Calculated properties

Rb7SmFe6O2(PO4)8 [P-1]
functional: hybrid DFT (HSE06)
remark: 4f moments left out
largest sphere-integrated Fe moment magnitude: 4.03 μB
largest sphere-integrated O moment magnitude: 0.10 μB

orthorhombic Ba3RuN3 [Cmcm]
functional: hybrid DFT (HSE06)
largest sphere-integrated Ru moment magnitude: 0.41 μB
largest sphere-integrated N moment magnitude: 0.12 μB

monoclinic C2H5ClCuO4 [P21/c]
functional: hybrid DFT (HSE06)
largest sphere-integrated Cu moment magnitude: 0.75 μB

Sr2YMoO6 [P21/c]
functional: hybrid DFT (HSE06)
largest sphere-integrated Mo moment magnitude: 0.52 μB

monoclinic RbMnF4 [P21/c]
functional: hybrid DFT (HSE06)
largest sphere-integrated Mn moment magnitude: 3.27 μB
experimental value: ordered moment = 2.97 μB (for Mn, 1.5 K, neutron powder diffraction)

CuCdSnO4 [Imma]
functional: hybrid DFT (HSE06)
largest sphere-integrated Cu moment magnitude: 0.75 μB
largest sphere-integrated O moment magnitude: 0.12 μB

monoclinic InAl2Br8 [C2/m]
functional: hybrid DFT (HSE06)
largest sphere-integrated In moment magnitude: 0.34 μB

tetragonal K11LiMn4O16 [I-42m]
functional: hybrid DFT (HSE06)
largest sphere-integrated Mn moment magnitude: 1.56 μB

orthorhombic Sr3CrN3 [Cmcm]
functional: hybrid DFT (HSE06)
largest sphere-integrated Cr moment magnitude: 0.80 μB

Ra2NiTe3O12 [R-3m]
functional: hybrid DFT (HSE06)
largest sphere-integrated Ni moment magnitude: 1.73 μB

trigonal BaCoOsO6 [P312]
functional: hybrid DFT (HSE06)
largest sphere-integrated Os moment magnitude: 0.45 μB

Y7FeCl12 [R-3]
functional: hybrid DFT (HSE06)
largest sphere-integrated Fe moment magnitude: 1.29 μB
largest sphere-integrated Y moment magnitude: 0.12 μB